Simulation summary

Experiment gives unstrained ZnS (F-43m) a highest zone-centre phonon of 278 cm⁻¹ (at 16 K, by Raman scattering). Within GGA-PBEsol, zinc-blende ZnS (F-43m) (+2% uniaxial strain along [001], other dimensions held) (remark: without LO-TO splitting) is found to have a top zone-centre optical mode of 271 1/cm.
Within GGA-PBEsol, MgV$_2$S$_4$ (C2/m, monoclinic) (on the lattice of MgV2Se4) (remark: without LO-TO splitting) is found to have a top zone-centre optical mode of 424 1/cm.
Ag$_2$ZnSiSSe$_3$ (Cm, monoclinic) (-2.4% biaxial strain in the (100) plane) was studied in r²SCAN (remark: without LO-TO splitting), where its top zone-centre optical mode equals 483 1/cm.
Within PET-OMAD-S (machine-learned potential), Cu2InAlS4 (I-42m) (remark: without LO-TO splitting) is found to have a top zone-centre optical mode of 445 1/cm.
Within r²SCAN, Cr$_2$Mn$_3$Al (P4/mmm, tetragonal) (+3% biaxial strain in the (001) plane) (remark: without LO-TO splitting) is found to have a top zone-centre optical mode of 392 1/cm.
Within LDA, ZrRhAg2 (I4/mmm) (remark: without LO-TO splitting) is found to have a top zone-centre optical mode of 222 1/cm.
Within r²SCAN, PdCu$_2$ (C2/m, monoclinic) (at 8 GPa) (remark: without LO-TO splitting) is found to have a top zone-centre optical mode of 268 1/cm.
SrZnO$_2$ (R$\bar{3}$m, rhombohedral) (-2% biaxial strain in the (10-10) plane) was studied in GGA-PBEsol (remark: without LO-TO splitting), where its top zone-centre optical mode equals 781 1/cm.